Crystal, Space group, System, experimental value, Theory, Remark, Result
MgBe2As2, P-3m1, -, -, r2SCAN meta-GGA, -, formation energy -0.45 eV atom⁻¹
NaCaYF6, P3, -, -, HSE06 hybrid DFT, -, formation energy -3.94 eV atom⁻¹
MgScY, I4mm, -, -, r²SCAN+rVV10, "doubtful: the average over energy may be far from the value at the Fermi level itself, and can even change the other way", electronic DOS in a window of about ±0.2 eV centered on the Fermi energy 1.356 states/eV per atom; mean magnitude of the group velocity on the Fermi surface 1.979 10⁵ m/s
ordered Cs0.5Li0.5Br, P4/mmm, -, -, AM05, -, atomic volume 39.1 Å^3/atom
ordered Mg0.25Cd0.75S, P-43m, ε_biax = -1.6% in the (001) plane, -, HSE06 hybrid DFT, without LO-TO splitting, highest phonon wavenumber at q = 0 (without LO–TO splitting) 337 cm-1
Ba2Fe2Rh2SbAs3, C2, -, -, MACE-MPA-0 (machine-learned potential), -, atomic volume 22.0 Å^3/atom
Zr3Nb3C4, C2, -, -, GGA-PBEsol, -, electrical resistivity at 300 K 70.8 μΩ·cm
ZrRhPdAu, Pmmm, -, -, RPA@r²SCAN, -, formation energy -0.74 eV atom⁻¹
CsMgZn3As3, Pmm2, -, -, MACE-MPA-0 (machine-learned potential), -, softest optical mode frequency at q = 0 (negative if unstable) 40.38 cm-1
Pb3S2Se, C2/c, ε_biax = -0.8% in the (001) plane, -, HSE06 hybrid DFT, -, calculated energy gap 0.72 eV
Mg3ZnGa2Al3, P-62m, -, -, SevenNet-0 (machine-learned potential), -, shear modulus (VRH average) 12.88 GPa; E_VRH 36.05 GPa; C11 81.58 GPa; C12 50.79 GPa; C13 49.40 GPa; C33 74.44 GPa
cubic AuCaBi, -, -, volume = 26.80 Å³/atom (diffraction), GGA-PBEsol, -, atomic volume 26.7 Å^3/atom